YSc2AlN4 in C2, +0.75% biaxial strain in the (100) plane
functional: PET-MAD-S 1.6 (machine-learned potential)
average volume per atom: 11.6 A^3/atom

double perovskite La2CrFeO6 in R-3, -1.5% strain applied along the [1-100] axis
functional: MACE-MPA-0+D3(BJ) (machine-learned potential)
average volume per atom: 12.2 A^3/atom

hexagonal TiTaSi2 in P-6m2, biaxially strained by -3.6% in the (010) plane
functional: PET-OMAD-S (machine-learned potential)
average volume per atom: 15.2 A^3/atom

trigonal W2Mo2Se7Te in P3m1, biaxially strained by +1% in the (0001) plane
functional: GFN1-xTB (tight binding)
average volume per atom: 19.5 A^3/atom

TaAlN2 in P-6
functional: DFT-PBE
average volume per atom: 10.8 A^3/atom

monoclinic PtNiGeSi in Pm, biaxially strained by +3% in the (001) plane
functional: PET-OMat-S (machine-learned potential)
average volume per atom: 14.9 A^3/atom

TiNbSi4 in Pmma
functional: PET-OMat-S (machine-learned potential)
average volume per atom: 14.7 A^3/atom

D023 ZrAl3 in I4/mmm, biaxially strained by +2% in the (001) plane
functional: DFT-r2SCAN
average volume per atom: 17.8 A^3/atom
observed: unstrained ZrAl3 (I4/mmm): volume = 17.28 Å³/atom (diffraction)